First-principles data

O6 Pb1 Sc2 Zr1 (R3) by DFT (PBEsol) => static permittivity 27.7
Sb1 Sc4 Te4 (C2/m), under uniaxial strain of -2% in the [001] direction by PET-MAD-S 1.6 (machine-learned potential) => energy relative to the unstrained cell 2.461 meV/atom, uniaxial stress, positive in tension -1.392 GPa
Pd2CoNi (C2/m) by SevenNet-l3i5 (machine-learned potential) => volume 13.5 Å³ per atom
Ir1 K1 S2 (R3m), under uniaxial strain of +3% in the [0001] direction by DFT (PBEsol) => lowest optical phonon at the zone centre (negative if imaginary) 95.75 cm⁻¹
Mg1 Pt2 Zn3 (Cmmm) by r2SCAN meta-GGA => volume 16.1 Å³ per atom
Nb3TiRh2 (P4mm) by DFT (PBEsol) (remark: without LO-TO splitting) => top optical phonon 283 cm⁻¹
Ga2 Ni1 Rh3 (P-3m1), [0001]–[11-20] shear strain: +0.75% by r2SCAN meta-GGA => lowest optical phonon at the zone centre (negative if imaginary) 135.4 cm⁻¹
Ca2 I6 Pb1 (C2/m) by HSE06+BSE => binding energy of the lowest direct exciton 0.463 eV, energy of the lowest bright exciton 3.380 eV, refractive index at 589 nm with excitons 2.441
3R-molybdenum disulfide (R3m), +2% [1-100] uniaxial strain, lateral dimensions fixed by DFT-LDA => lowest optical phonon at the zone centre (negative if imaginary) 289.8 cm⁻¹
Al3 Fe1 Mn5 (Fmm2) by r2SCAN meta-GGA => Poisson's ratio (Hill average) 0.243, longitudinal speed of sound in a polycrystal 7.787 km/s, transverse speed of sound in a polycrystal 4.537 km/s, elastic Debye temperature 669.3 K
Hg1 P1 Sb1 (P3m1) by DFT (PBEsol) => energy of formation 0.09 eV per atom
Hg3 Mg1 S2 Se2 (R-3m) by HSE06 hybrid DFT => calculated band gap 0.00 eV
Ni2 Re1 (Cmcm) by DFT (PBEsol) (remark: without LO-TO splitting) => top optical phonon 283 cm⁻¹
2H delafossite YCuO<sub>2</sub>, under uniaxial strain of -0.8% in the [0001] direction by r2SCAN meta-GGA => lattice constant a 3.543 Å, lattice constant c 11.24 Å, density 5.013 g/cm³, mean distance to the nearest neighbour 1.921 Å, shortest distance from Cu to its first shell of neighbours 1.801 Å, longest distance from Cu to its first shell of neighbours 1.801 Å [expt.: unstrained YCuO2 (P63/mmc): a = 3.522, c = 11.42 Å (powder)]
N1 Ni3 Sn1 (Pm-3m), +1.5% equibiaxial strain in (111) by r2SCAN meta-GGA => density of states within about 0.2 eV of the Fermi level 0.641 states/eV per atom, energy relative to the unstrained cell 2.729 meV/atom, mean in-plane stress, positive in tension 2.621 GPa
As2 Ba3 Br3 P1 Sr3 (Cm) by r2SCAN meta-GGA (remark: doubtful) => hole mass (harmonic mean over directions) 2.363 m_e